Ba8Bi4OH2 (I4/mmm): calculated and measured properties

Lattice constant c
- expt.: 38.376 Å (X-ray diffraction)
- calculated, DFT-PBEsol: 37.92 Å